DFT results

When Bi2O3 (space group P-421c) (pH: 7) is calculated with a Pourbaix diagram (r2SCAN, with tabulated energies of ions and oxides), the energy above the Pourbaix hull at pH = 7 and E = 0 V is 0.46 eV per atom, the atomic fraction lost to dissolution or gas evolution at pH 7 and 0 V (excluding O and H) is 0.00 % and the volume of O-bearing solid corrosion products normalized to the volume of material consumed (pH 7, 0 V) is 0.0.
We ran a Pourbaix diagram (r2SCAN+rVV10, with tabulated energies of ions and oxides) on ZnAlSbTe (space group Pmn21) (pH: 7) and found that its energy above the Pourbaix hull at pH = 7 and E = 0 V is 1.08 eV per atom, its atomic fraction lost to dissolution or gas evolution at pH 7 and 0 V (excluding O and H) is 0.00 % and its volume of O-bearing solid corrosion products normalized to the volume of material consumed (pH 7, 0 V) is 0.3.
We ran a Pourbaix diagram (r2SCAN, with tabulated energies of ions and oxides) on tetragonal tungsten monoboride (pH: 7) and found that its energy above the Pourbaix hull at pH = 7 and E = 0 V is 1.55 eV per atom, its atomic fraction lost to dissolution or gas evolution at pH 7 and 0 V (excluding O and H) is 100 % and its volume of O-bearing solid corrosion products normalized to the volume of material consumed (pH 7, 0 V) is 0.0.
We ran a Pourbaix diagram (r2SCAN, with tabulated energies of ions and oxides) on SrRh2B2 (space group Fddd) (pH: 7) and found that its energy above the Pourbaix hull at pH = 7 and E = 0 V is 1.63 eV per atom, its atomic fraction lost to dissolution or gas evolution at pH 7 and 0 V (excluding O and H) is 60 % and its volume of O-bearing solid corrosion products normalized to the volume of material consumed (pH 7, 0 V) is 0.0.
We ran a Pourbaix diagram (r2SCAN, with tabulated energies of ions and oxides) on lanthanum hexaboride (LaB6) (space group No. 221) (pH: 7) and found that its energy above the Pourbaix hull at pH = 7 and E = 0 V is 2.85 eV per atom, its atomic fraction lost to dissolution or gas evolution at pH 7 and 0 V (excluding O and H) is 100 % and its volume of O-bearing solid corrosion products normalized to the volume of material consumed (pH 7, 0 V) is 0.0.
When Cs5Ge3 (space group C2) (pH: 7) is calculated with a Pourbaix diagram (r2SCAN, with tabulated energies of ions and oxides), the energy above the Pourbaix hull at pH = 7 and E = 0 V is 1.84 eV per atom, the atomic fraction lost to dissolution or gas evolution at pH 7 and 0 V (excluding O and H) is 100 % and the volume of O-bearing solid corrosion products normalized to the volume of material consumed (pH 7, 0 V) is 0.0.
We ran a Pourbaix diagram (r2SCAN, with tabulated energies of ions and oxides) on NaNi34Zn23GaGe5 (space group Cmmm) (pH: 7) and found that its energy above the Pourbaix hull at pH = 7 and E = 0 V is 0.31 eV per atom, its atomic fraction lost to dissolution or gas evolution at pH 7 and 0 V (excluding O and H) is 37 % and its volume of O-bearing solid corrosion products normalized to the volume of material consumed (pH 7, 0 V) is 0.0.
When Y3Zr2Sn2Sb (space group No. 63) (pH: 7) is calculated with a Pourbaix diagram (r2SCAN, with tabulated energies of ions and oxides), the energy above the Pourbaix hull at pH = 7 and E = 0 V is 3.05 eV per atom, the atomic fraction lost to dissolution or gas evolution at pH 7 and 0 V (excluding O and H) is 38 % and the volume of O-bearing solid corrosion products normalized to the volume of material consumed (pH 7, 0 V) is 0.7.
We ran a Pourbaix diagram (r2SCAN, with tabulated energies of ions and oxides) on Y5Ru3 (space group P63/mcm) (pH: 7) and found that its energy above the Pourbaix hull at pH = 7 and E = 0 V is 3.59 eV per atom, its atomic fraction lost to dissolution or gas evolution at pH 7 and 0 V (excluding O and H) is 62 % and its volume of O-bearing solid corrosion products normalized to the volume of material consumed (pH 7, 0 V) is 0.0.
We ran a Pourbaix diagram (r2SCAN, with tabulated energies of ions and oxides) on Sc12V8C19 (space group No. 166) (pH: 7) and found that its energy above the Pourbaix hull at pH = 7 and E = 0 V is 1.84 eV per atom, its atomic fraction lost to dissolution or gas evolution at pH 7 and 0 V (excluding O and H) is 49 % and its volume of O-bearing solid corrosion products normalized to the volume of material consumed (pH 7, 0 V) is 1.3.